Simulation summary

C15 Al₂Sr was studied in LDA (VWN), where its electronic density of states near the Fermi level (within about 0.2 eV) equals 0.496 states/eV per atom.
Within PET-OMat-S (machine-learned potential), wurtzite boron monophosphide (+0.5% equibiaxial strain in (0001)) (remark: without LO-TO splitting) is found to have a highest-frequency Γ mode without LO–TO splitting of 791 cm-1. In the lab, unstrained BP (zinc blende, F-43m) shows a highest zone-centre phonon of 794 cm⁻¹ (300 K, Raman scattering).
Within GGA-PBEsol, hexagonal Ta₃GeS₄O (space group P6̄m2) (remark: doubtful: it includes the strain energy of another functional's geometry) is found to have an enthalpy of formation of -0.46 eV atom⁻¹.
Within PBE+D3(BJ), hexagonal tungsten molybdenum vanadium selenide WMo₂VSe₈ (space group P6̄m2) is found to have a lattice constant a of 3.280 angstrom, a cell length c of 25.22 angstrom, a ρ_calc of 7.479 g/cm3, a mean nearest-neighbour distance of 2.516 angstrom, a shortest center-to-vertex distance in the Mo coordination polyhedron of 2.526 angstrom and a longest Mo–neighbour distance in the first coordination sphere of 2.526 angstrom.
Within PET-MAD-S 1.6 (machine-learned potential), rhombohedral zirconium vanadium carbide Zr₄VC₅ (space group R3̄m) is found to have a lowest zone-center optical phonon frequency (negative if imaginary) of 108.8 cm-1.
RuNiCu2 (space group P4/mmm) (at 6 GPa) was studied in rSCAN, where its electronic density of states near the Fermi level (within about 0.2 eV) equals 1.153 states/eV per atom.
Cu6GaBi (space group P-6m2) (+1% biaxial strain in the (0001) plane) was studied in LAK, where its electronic density of states near the Fermi level (within about 0.2 eV) equals 0.287 states/eV per atom.
Within MACE-MPA-0 (machine-learned potential), tetragonal barium calcium titanium oxide BaCaTi₂O₆ (space group P4mm) is found to have a Hill-averaged shear modulus GH of 48.54 GPa, a Young's modulus E in the Hill approximation of 121.5 GPa, an elastic stiffness c11 of 290.6 GPa, an elastic stiffness c12 of 66.65 GPa, an elastic stiffness c13 of 66.60 GPa and an elastic stiffness c33 of 50.83 GPa.
Within r2SCAN meta-GGA, rhombohedral Ru-Pt compound RuPt (space group R3̄m) (-0.5% equibiaxial strain in (0001)) is found to have a lowest zone-center optical phonon frequency (negative if imaginary) of 118.6 cm-1.
Within GGA-PBE, MgScGaO4 (space group R3m) is found to have an effective mass of electrons of 0.42 m_e.
Within GGA-PBE, orthorhombic ZrHf₂SiO₈ (space group Pmm2) is found to have a calculated bandgap energy of 1.65 eV.
orthorhombic barium cobalt palladium silicide Ba₄CoPd₄Si₅ (space group Cmcm) was studied in GGA-PBE, where its total magnetic moment per atom equals 0.00 μB per atom.
B1 yttrium monoselenide (+2.4% equibiaxial strain in (001)) was studied in DFT-LDA, where its volume per atom equals 23.4 Å^3/atom. In experiments on unstrained YSe (Fm-3m), the volume is 23.19 Å³/atom (diffraction).
Within LAK, cubic potassium molybdenum thallium fluoride KMoTl₂F₆ (space group Fm3̄m) is found to have a maximum spin magnetic moment on a single atom of 2.596 Bohr magnetons.
Within PET-OMat-S (machine-learned potential), TiNb2Si6 (space group C222) is found to have a compression modulus of 161 GPa.
monoclinic lithium cobalt oxide LiCo₂O₃ (space group C2/c) was studied in GGA-PBE, where its maximum spin magnetic moment on a single atom equals 2.559 Bohr magnetons.
Within MACE-MPA-0 (machine-learned potential), tetragonal europium strontium titanium oxide EuSrTi₂O₆ (space group P4/mmm) is found to have a volume per atom of 12.3 Å^3/atom.
Within GGA-PBE, hexagonal perovskite rubidium nickel trichloride (-0.75% equibiaxial strain in (0001)) is found to have a maximum spin magnetic moment on a single atom of 1.481 Bohr magnetons, a strain energy Es of 0.333 meV per atom and a mean in-plane stress σ∥ (positive = tensile) of -0.277 GPa. Measurements on unstrained RbNiCl3 (hexagonal, P63/mmc) find an ordered moment of 1.5 μB (for Ni, 4.2 K).
HfTiBr8 (space group P2) was studied in DFT-LDA (remark: doubtful), where its effective mass of electrons equals 3.14 m_e.
Within GGA-PBE, cubic Ti-Co-Hg compound TiCo₂Hg (space group Fm3̄m) (at the lattice parameters of TiCo₂Sn) (remark: without LO-TO splitting) is found to have a highest-frequency Γ mode without LO–TO splitting of 213 cm-1.
Within GGA-PBE, trigonal yttrium scandium nitride YSc₂N₃ (space group P3̄m1) (-1.6% equibiaxial strain in (0001)) is found to have a lattice constant a of 3.238 angstrom, a cell length c of 8.111 angstrom, a ρ_calc of 4.981 g/cm3, a mean nearest-neighbour distance of 2.291 angstrom, a shortest center-to-vertex distance in the N coordination polyhedron of 2.274 angstrom and a longest N–neighbour distance in the first coordination sphere of 2.372 angstrom.
Within GGA-PBE, orthorhombic Ti₄Si₃C (space group Fmmm) is found to have an electronic density of states near the Fermi level (within about 0.2 eV) of 0.525 states/eV per atom.
hexagonal Mo-W-Co compound MoWCo₄ (space group P6̄m2) was studied in WC (remark: doubtful: the average over energy may be far from the value at the Fermi level itself, and can even change the other way), where its electronic density of states near the Fermi level (within about 0.4 eV) equals 1.476 states/eV per atom.
monoclinic Mo₃WS₅Se₃ (space group Pm) (+3% strain applied along the [010] axis) was studied in PBE+D3(BJ), where its strain energy Es equals 9.512 meV per atom and its uniaxial stress (+ tensile, − compressive) equals 5.391 GPa.